We ran LDA on CsHSe in P-1 and found that its volume is 30.4 Å³/atom.
Experiment gives CdTe (F-43m) a volume of 34.01 Å³/atom (diffraction). We ran PET-OMAD-S (machine-learned potential) on CdTe in #36 and found that its volume is 34.3 Å³/atom.
When Tl3Sr2BaS3Cl3 in #8 ((001) plane strained biaxially by +2%) is calculated with PET-OMAD-S (machine-learned potential), the volume is 31.5 Å³/atom.
When Ca4PAsI2 in #10 is calculated with HISS+SOC, the volume is 30.6 Å³/atom.